First-principles data

Q: What does r²SCAN give for BiScO4 (Cmmm, #65)?
A: The formation energy is -2.14 eV/atom.

Task: estimate the r²SCAN+rVV10 result for NaCoAs (P4/nmm, #129).
Answer: formation energy -0.32 eV/atom

Experiment gives TiO(SO4) (phase not stated) a formation enthalpy of -1637 kJ/mol (298 K).
Q: What does r²SCAN+rVV10 give for titanyl sulfate (TiO(SO4)) (C2/c, #15)?
A: The formation energy is -2.27 eV/atom.

Q: What does r²SCAN give for SrVSe3 (P2_1, #4)?
A: The formation energy is -1.35 eV/atom.

Q: What does r²SCAN+rVV10 give for AgCd2AlSe4 (I-42m, #121)?
A: The formation energy is -0.72 eV/atom.

Q: What does r²SCAN give for TlTaTeO6 (P312, #149)?
A: The formation energy is -1.80 eV/atom.

Task: estimate the r²SCAN result for Zr4NbC5 (I4/mmm).
Answer: formation energy -0.93 eV/atom

Q: What does r²SCAN give for trigonal thallium molybdate?
A: The formation energy is -1.67 eV/atom.

Task: estimate the r²SCAN result for SrY2Se4 (Pnma, #62).
Answer: formation energy -2.27 eV/atom

Q: What does r²SCAN give for Ti2Ga3Al (Cmmm)?
A: The formation energy is -0.48 eV/atom.

Q: What does r²SCAN give for stannite CuZn2GaSe4 (I-42m)?
A: The formation energy is -0.71 eV/atom.

Q: What does r²SCAN give for Tm2Ir3Ga9 (Cmcm, #63)?
A: The formation energy is -0.72 eV/atom.

Task: estimate the r²SCAN result for Ca3SnTe4 (P4/mmm, #123).
Answer: formation energy -1.50 eV/atom

Q: What does r²SCAN give for Ti3V2Ge3 (P63/mcm)?
A: The formation energy is -0.68 eV/atom.

Q: What does vdW-DF-cx give for As3Te2S (P-3m1)?
A: The formation energy is -0.04 eV/atom.

Task: estimate the r²SCAN+rVV10 result for Ca2YW2O8(AsO4) (I4_1/a, #88).
Answer: formation energy -2.84 eV/atom

Q: What does r²SCAN give for SrGa2B2O7 (Cmcm, #63)?
A: The formation energy is -2.57 eV/atom.

Q: What does r²SCAN give for Nd2CoC (Immm, #71)?
A: The formation energy is -0.19 eV/atom.

Task: estimate the r²SCAN+rVV10 result for antiperovskite Ce3InC.
Answer: formation energy -0.45 eV/atom

Q: What does r²SCAN+rVV10 give for luzonite-type In3GaAs4 (P-43m)?
A: The formation energy is -0.37 eV/atom.

Q: What does r²SCAN give for Na3AlP2 (Ibam, #72)?
A: The formation energy is -0.66 eV/atom.

Q: What does r²SCAN+rVV10 give for Ag2HgSnTe4 (I-42m, #121)?
A: The formation energy is -0.14 eV/atom.

Task: estimate the r²SCAN+U result for CaCoGe2O6 (C2/c).
Answer: formation energy -2.16 eV/atom

Q: What does r²SCAN give for Ta2NiB2 (P4/mbm, #127)?
A: The formation energy is -0.68 eV/atom.

Task: estimate the r²SCAN result for Ca(BrO3)2·H2O (P21/c).
Answer: formation energy -0.79 eV/atom

Task: estimate the r²SCAN result for Ti3NbC4 (R-3m, #166).
Answer: formation energy -0.91 eV/atom

Q: What does r²SCAN give for spinel ZnIn2O4 (Fd-3m)?
A: The formation energy is -1.76 eV/atom.

Q: What does r²SCAN+rVV10 give for cadmium phosphorus triselenide (Cd2P2Se6) (R-3, #148)?
A: The formation energy is -0.41 eV/atom.

When YNiAl4 (Cmcm) is measured, the formation enthalpy is -327 kJ/mol (high-temperature direct synthesis calorimetry).
Q: What does PBEsol give for YNiAl4 (Cmcm)?
A: The formation energy is -0.57 eV/atom.

Q: What does HSE06 give for Ga2SiO5 (Pnnm, #58)?
A: The formation energy is -2.31 eV/atom.

Task: estimate the r²SCAN result for Zr3TlO (Pm-3m, #221).
Answer: formation energy -1.13 eV/atom

Task: estimate the r²SCAN+U result for NaVO2 (R-3m, #166).
Answer: formation energy -2.35 eV/atom